DFT results

compound & space group & system & theory & remark & computed VBM–CBM gap [eV] & experiment \\
\hline
Br6MgV2 & C2/m & - & HSE06+D3(BJ) & not the ground state & 3.93 & - \\
AlInP2 & P-4m2 & at 2 GPa & HSE06 & - & 2.10 & Al0.5In0.5P (alloy, F-43m): smallest direct gap 2.69 eV (film, 5 K) \\
Mg2Ti3 & R-3m & -1.6% biaxial strain in the (0001) plane & WC & - & 0.00 & - \\
MoN4W3 & P3m1 & - & LDA (VWN) & - & 0.00 & - \\
ZrNi2Sn & Fm-3m & - & PBEsol & - & 0.00 & band gap 0 eV (Heusler, a metal, no gap) \\
Mg4RbSb3 & P4/mmm & at 2 GPa & QSGW & - & 1.30 & - \\
BiCs2I6In & R-3 & - & optB88-vdW & - & 0.80 & - \\
SiGe & R-3m & +3% biaxial strain in the (11-20) plane, other dimensions held & LDA & doubtful: the gap is so narrow that the bands may be crossed or inverted & 0.09 & Si0.5Ge0.5 (alloy, amorphous): optical gap 1.45 eV (film, hydrogenated a-Si,Ge:H, about 50 at.% Ge, glow discharge, Tauc plot) \\
CaK2S4Sn2 & C2/m & - & HSE06 & - & 1.61 & - \\
SSe3Sn4 & R-3m & -3.6% uniaxial strain along [1-100], other dimensions held & LC-ωPBE+SOC & doubtful: the cells may be in different spin or electronic states, so their differences needn't come from the stated change & 0.70 & unstrained SSe3Sn4 (alloy, Pnma): band gap 0.94 eV (300 K) \\
As4O7 & P-1 & - & r2SCAN+D3(BJ) & - & 3.05 & - \\
Cu3Au-type GeMn3 & - & +1.2% uniaxial strain along [001] & SCAN+rVV10 & - & 0.00 & unstrained GeMn3 (phase not stated): band gap 0 eV (a metal, no gap) \\
Ga2Ge3InLa3Y3 & C2 & +1.5% biaxial strain in the (001) plane & HSE06 & - & 0.00 & - \\
YCu2Ga3 & P6/mmm & - & HSE06 & - & 0.00 & - \\
Ag2SiTe3 & Cmc21 & - & r2SCANh & - & 1.31 & - \\
InGa2BP4 & Pm & - & HSE06 & - & 1.19 & - \\
Ca3NbO4 & P2/c & - & PBEsol+DMFT & - & 0.00 & - \\
Rb2InBiI6 & R3 & at 3 GPa & PBEsol & - & 1.12 & - \\
GaInMgO4 & R3m & - & evGW0@r2SCAN & - & 4.01 & - \\
Ge3O4Sn & Pm & - & GW (G0W0@PBEsol) & - & 1.46 & - \\
CdLaYZn & P4mm & - & HSE06 & - & 0.00 & - \\
Ge2LuSc & Amm2 & - & HSE06 & - & 0.00 & - \\
Br2H5N & Imm2 & on the lattice of H5NCl2 & GLLB-SC & - & 7.81 & - \\
CaAuInGa & C2/m & at 1.5 GPa & HSE12 & - & 0.00 & - \\